First-principles data

GW (G0W0 from PBE) predicts that InGaP2 (P3m1) (+4.5% biaxial strain in the (0001) plane) has a calculated Eg of 0.63 eV. In experiments on unstrained InGaP2 (alloy, F-43m), the band gap is 1.9 eV (295 K).

GW (G0W0 from PBE) gives orthorhombic PbSe (Cmcm) (on the lattice of PbS) (remark: doubtful) a calculated Eg of 0.68 eV. In the lab, unstrained PbSe (halite, Fm-3m) shows a band gap of 0.26 eV (298 K).

GFN1-xTB (tight binding) predicts that monoclinic ordered Si0.5Ge0.5 (Cm) has a calculated Eg of 0.34 eV. Experiment gives Si0.5Ge0.5 (alloy, amorphous) an optical gap of 1.45 eV (film, hydrogenated a-Si,Ge:H, about 50 at.% Ge, glow discharge, Tauc plot).

GGA-PBEsol predicts that rhombohedral Sn2KRbO3 (R-3m) (+1% biaxial strain in the (0001) plane) has a calculated Eg of 0.96 eV.

DFT-LDA predicts that rhombohedral AlInO3 (R32) (+1.5% uniaxial strain along [1-100]) has a calculated Eg of 2.46 eV.

GGA-PBE predicts that rhombohedral Co2RhNi (R-3m) (on the lattice of IrRhCo2) has a calculated Eg of 0.00 eV.

GGA-PBEsol predicts that hexagonal RuGe (P63/mmc) (started as wurtzite) has a calculated Eg of 0.00 eV. Measurements on RuGe (B20 cubic, P213) find a band gap of 0.15 eV (ceramic, electrical resistivity).

GGA-PBE gives NiSbSe4 (P2/m) a calculated Eg of 0.00 eV.

GW (G0W0 from PBE) predicts that Mo4Se7Te (Pm) has a calculated Eg of 0.95 eV.

HSE06 hybrid DFT gives rhombohedral SnZn2GeO6 (R3) a calculated Eg of 2.87 eV.

optB86b-vdW predicts that SbPbAsO6 (P312) has a calculated Eg of 1.97 eV.

r²SCANh predicts that orthorhombic GaScO3 (Pnma) has a calculated Eg of 5.67 eV.